When lead bismuth fluoride (PbBiF₅) (space group C2/c, #15) is calculated with TASK, the calculated smallest direct gap is 5.285 eV.

We ran DD-RSH-CAM on HgZn3Se3Te (space group P3m1) and found that its calculated smallest direct gap is 1.389 eV.

We ran evGW@r²SCAN on scandium hafnium oxide (Sc₂Hf₂O₇) (space group C2/m, #12) (in the In₂Hf₂O₇ lattice) and found that its calculated smallest direct gap is 6.808 eV.

We ran HSE06+D3(BJ) on IO₂F (space group Cc, #9) (+3% biaxial (010) strain at constant perpendicular cell length) (remark: doubtful: it relaxed to a cell whose proportions differ from the given one's by over 8%) and found that its calculated smallest direct gap is 4.386 eV, its energy relative to the unstrained cell is 4.005 meV/atom and its mean in-plane stress, positive in tension is 1.226 GPa.

When ordered In₀.₇₅Al₀.₂₅N (space group P4̄3m, #215) is calculated with mTASK, the calculated smallest direct gap is 1.374 eV.

We ran evGW@r²SCAN on aluminum antimonide (AlSb) (space group P4₂/mnm, #136) and found that its calculated smallest direct gap is 1.802 eV. When AlSb (F-43m) is measured, the smallest direct gap is 2.39 eV (extrapolated to 0 K).

When ordered Cd₀.₅Zn₀.₅Se₀.₅Te₀.₅ (space group Pmm2, #25) (biaxially strained by +1% in the (001) plane) is calculated with HSE06, the calculated smallest direct gap is 1.468 eV.

We ran PBEsol0 on BaMg2SbBi (space group P3m1) (on the lattice of SrMg2SbBi) and found that its calculated smallest direct gap is 2.316 eV.